Crystal, Space group, Case, Method, Remark, Maximum zone-center phonon frequency (no LO-TO splitting) [cm^-1], experiment
C2 N3 Nb5, R-3m, -, PET-MAD-S 1.6 (machine-learned potential), without LO-TO splitting, 610, -
Al2 N1 P1, P3m1, on the lattice of Ga2NP, MACE-MPA-0 (machine-learned potential), without LO-TO splitting, 592, -
Mo1 Nb1, Cmmm, "+3% biaxial strain in the (100) plane, other dimensions held", GGA-PBE, without LO-TO splitting, 205, -
Ca3 F3 N1, Pm-3m, -, GGA-PBEsol, without LO-TO splitting, 366, -
MgAl3, Cmmm, -3% biaxial strain in the (001) plane, MEAM (force field), without LO-TO splitting, 353, -
alpha-SnO, P4/nmm, -1.5% biaxial strain in the (001) plane, PBE+D3(BJ), without LO-TO splitting, 476, -
Ge3 Si1, Cmcm, -, GFN1-xTB (tight binding), without LO-TO splitting, 320, -
Br1 Cs1 F1, I4/mmm, -, LDA, without LO-TO splitting, 298, -
Mo3TlN, Pm-3m, -, PET-OMat-S (machine-learned potential), without LO-TO splitting, 503, -
Cd2 Se1 Te1, R3m, "+2% biaxial strain in the (0001) plane, other dimensions held", PET-MAD-S 1.6+D3(BJ) (machine-learned potential), without LO-TO splitting, 164, -
Ce2 O8 Si1 Sn1, I-4m2, "+2% biaxial strain in the (110) plane, other dimensions held", SevenNet-0 (machine-learned potential), without LO-TO splitting, 782, -
rutile lead dioxide, -, -3% uniaxial strain along [001], GGA-PBEsol, without LO-TO splitting, 628, unstrained PbO2 (P42/mnm): highest zone-centre phonon = 653 cm⁻¹ (Raman)
Bi3 In1 S3 Se3, R3m, -, PBE+D3(BJ), without LO-TO splitting, 254, -
C15 ZrV2, -, -, GGA-PBEsol, without LO-TO splitting, 255, -
geikielite (magnesium titanate), R-3, -, GGA-PBE, without LO-TO splitting, 689, "highest zone-centre phonon = 714 cm⁻¹ (powder, 293 K, Raman spectroscopy)"
Ga3As2Sb, Imm2, -3% biaxial strain in the (100) plane, MACE-MPA-0+D3(BJ) (machine-learned potential), without LO-TO splitting, 273, -
ScIn3O6, Cm, -, GGA-PBEsol, without LO-TO splitting, 637, -
Al1 As1 In1 P1, P3m1, -, GGA-PBE, without LO-TO splitting, 362, -
B20 CoSi, P213, -4.5% biaxial strain in the (001) plane, GGA-PBEsol, without LO-TO splitting, 508, "unstrained CoSi (P213): highest zone-centre phonon = 420 cm⁻¹ (single crystal, infrared reflectivity)"
awaruite (FeNi3), -, -, EAM (force field), without LO-TO splitting, 311, -
copper(I) chloride (CuCl), P4/nmm, -, PET-MAD-S 1.6+D3(BJ) (machine-learned potential), without LO-TO splitting, 258, "CuCl (F-43m): highest zone-centre phonon = 173 cm⁻¹ (single crystal, 80 K, Raman)"
La1 Lu1 O2 S1, P3m1, -1.5% biaxial strain in the (0001) plane, SevenNet-l3i5 (machine-learned potential), without LO-TO splitting, 671, -
In2GaAs3, P3m1, -, PET-OMat-S+D3(BJ) (machine-learned potential), without LO-TO splitting, 244, -
Al1 Cu2 In1 O4, P-3m1, -, GGA-PBE, without LO-TO splitting, 724, -
Fe2SeS, P-6m2, on the lattice of Ti2SeS, GGA-PBEsol, without LO-TO splitting, 227, -
Ge2 Mo1 Si2 W1, P4/mmm, -, MACE-MPA-0 (machine-learned potential), without LO-TO splitting, 378, -
Al1 Ga3 Sb4, P3m1, -, r²SCAN, without LO-TO splitting, 326, -
Ca4 Nb2 O9, P-3m1, -, SevenNet-l3i5 (machine-learned potential), without LO-TO splitting, 859, -
Fe2CoPtB4, Pm, -, PET-OMat-S (machine-learned potential), without LO-TO splitting, 689, -
Ge1 Ru4 Si3, R3, -, r²SCAN, without LO-TO splitting, 436, -
Cs4 O4 Sn1, C2/c, -, GGA-PBE, without LO-TO splitting, 585, -
Cd1 Hg1 S1 Te1, P2, -, PET-OMat-S (machine-learned potential), without LO-TO splitting, 274, -